HSE06 gives the sodium tin sulfide Na<sub>3</sub>SnS<sub>3</sub> (space group R-3, No. 148) a calculated band-gap energy of 2.66 eV.
HSE06 predicts that HfPtSe<sub>2</sub>S<sub>2</sub> (space group R-3m, No. 166) has a calculated band-gap energy of 1.06 eV.
HSE06 predicts that KInMo2O8 (space group P-3m1) has a calculated band-gap energy of 5.68 eV.
HSE06 predicts that the rubidium lutetium mercury selenide RbLuHgSe<sub>3</sub> (space group Cmcm, No. 63) has a calculated band-gap energy of 2.23 eV.
DD-r²SCANH with spin-orbit coupling gives Cs2LiVO4 (space group Cmc21) a calculated band-gap energy of 7.52 eV. Experimentally, it has an optical gap of 3.7 eV (at an unstated temperature, by diffuse reflectance, on a polycrystalline sample).
HSE06 gives the cadmium zinc beryllium telluride CdZnBe<sub>2</sub>Te<sub>4</sub> (space group I-4, No. 82) a calculated band-gap energy of 2.82 eV.
r2SCAN predicts that antifluorite Li2S (space group Fm-3m) has a calculated band-gap energy of 3.87 eV.
DD-r²SCANH with spin-orbit coupling predicts that cubic BaCl<sub>2</sub> (space group Fm-3m, No. 225) has a calculated band-gap energy of 8.66 eV.
HSE06 gives antifluorite Na<sub>2</sub>O a calculated band-gap energy of 3.55 eV.
r2SCAN gives Ca2Pt3Ga (space group R-3m) a calculated band-gap energy of 0.00 eV.
HSE06 gives TiAlO3 (space group R32) a calculated band-gap energy of 1.63 eV.
HSE06 gives SnWO4 (space group C2/c) a calculated band-gap energy of 3.75 eV. Measurements on SnWO4 (β, P213) find a band gap of 2.7 eV (approximate).
HSE06 predicts that YPO<sub>4</sub> (space group I-42m, No. 121) has a calculated band-gap energy of 6.75 eV. In experiments on YPO4 (I41/amd), the optical gap is 8.55 eV (powder, 7 K, exciton peak in VUV luminescence excitation spectrum).
r2SCAN predicts that BaMgC<sub>2</sub>O<sub>6</sub> (space group R-3, No. 148) has a calculated band-gap energy of 4.96 eV.
HSE06 gives the cesium chromium oxide Cs<sub>2</sub>Cr<sub>2</sub>O<sub>7</sub> (space group Cm, No. 8) a calculated band-gap energy of 4.05 eV.
DD-r²SCANH with spin-orbit coupling predicts that NbO<sub>2</sub>I (space group Ama2, No. 40) has a calculated band-gap energy of 1.88 eV.